Formula  Space group  Functional  net magnetic moment μ [μB/atom]  measured
C2H6ClCuN7  P21/c  r2SCAN+rVV10  0.0  -
NiFeMo  C2/m  r²SCAN  0.7  -
FeV4Ge3  I4/mcm  r²SCAN  0.4  -
In3TiZr4  I4/mmm  r²SCAN  0.0  -
Na5HgF8  I-4  r²SCAN  0.0  -
Rh9Co2Fe  P4/mmm  r²SCAN  1.0  -
CuFeP2O8  P1  r2SCAN+U  0.2  -
CaGeVO5  C2/c  r2SCAN+U  0.0  -
AlPt6Fe5  Cmmm  r²SCAN  1.5  -
CoFe3  P4/mmm  r²SCAN  2.4  Fe0.75Co0.25 (alloy, Im-3m): saturation moment per atom 2.45 μB (magnetization)
Mn2Fe  Cmcm  r²SCAN  0.0  -
BaPaAs2  R-3m  r2SCAN+rVV10  0.2  -
PuTlKCl6  P-31c  r2SCAN+rVV10  0.4  -
CrOBr2  Immm  r2SCAN+U+rVV10  0.5  -
NiCoAs  Amm2  r²SCAN  0.0  -
NiMn3As4  P2/m  r²SCAN  1.2  -
Pt12CrHf3  P4/mmm  r²SCAN  0.2  -
TiZr2Te4  C2/m  r2SCAN+rVV10  0.0  -
Ni2NbAl  P63/mmc  r²SCAN  0.0  -
Ce2Sc2Si2O  I4/mmm  r²SCAN  0.5  -
AlFeCoO4  P41  r2SCAN+U  1.1  AlFeCoO4 (spinel, Fd-3m): saturation moment per atom 0.133 μB (0 K)
Pu3ThCs2O12  R-3  r2SCAN+U  0.3  -
InIrTi2  P4/mmm  r²SCAN  0.0  -
CrCa2F6  P42/mnm  r2SCAN+U  0.4  -